Computed values

PBEsol predicts that YRhIn2 (Cmcm, #63) ((100)-plane biaxial strain: +1.6%, cell clamped out of plane) has a density of states within about 0.2 eV of the Fermi level of 0.568 states/eV per atom, an energy relative to the unstrained cell of 6.660 meV/atom and a mean in-plane stress, positive in tension of 2.986 GPa.
r2SCAN predicts that PdAg3 (P63/mmc, #194) has a density of 10.74 g/cm³, a mean distance to the nearest neighbour of 2.845 Å, a lattice constant a of 5.724 Å, a lattice constant c of 4.686 Å and a shortest distance from Pd to another atom of 2.860 Å.
WC predicts that LiHg2BSe4 (I-4) (+1.5% biaxial strain in the (001) plane) has a calculated smallest direct gap of 0.750 eV.
PBEsol predicts that In2Te (C2/m, #12) has a shortest distance from In to its first shell of neighbours of 3.028 Å and a longest distance from In to its first shell of neighbours of 3.173 Å.
In the lab, Ni2SiO4 (Fd-3m) shows a formation enthalpy of -1390 kJ/mol, or -2.058 eV/atom (powder, 298.15 K). AM05 gives nickel orthosilicate (Fd-3m, #227) (remark: doubtful: it includes the strain energy of another functional's geometry) a formation energy of -1.55 eV/atom.
HSE06 predicts that Mo3Co3Al2 (R32, #155) (pressurized to 8 GPa) has a volume of 12.6 Å³/atom.
PBEsol gives Na4Au2PSb (Amm2) a formation energy of -0.43 eV/atom.
PBEsol gives ScNiF6 (R-3, #148) (pressurized to 6 GPa) a density of states within about 0.2 eV of the Fermi level of 0.572 states/eV per atom, a spin polarisation near the Fermi level of 100 % and a largest spin moment on one atom of 0.792 μB.
r²SCAN+rVV10 predicts that PbAt2 (P63mc, #186) (uniaxially strained by -1.2% along [11-20]) has a volume of 44.3 Å³/atom.
MACE-MPA-0 (machine-learned potential) gives B19 TiPt (Pmma) (+1% biaxial strain in the (001) plane) a lowest optical phonon at the zone centre (negative if imaginary) of 63.09 cm⁻¹.
HISS predicts that Zr4CoCu (Cmmm, #65) has a density of states within about 0.2 eV of the Fermi level of 0.411 states/eV per atom.
PBEsol gives Ba2MgCd3Ge4 (C222, #21) ((001) in-plane biaxial strain of +1%) a lowest optical phonon at the zone centre (negative if imaginary) of 31.04 cm⁻¹.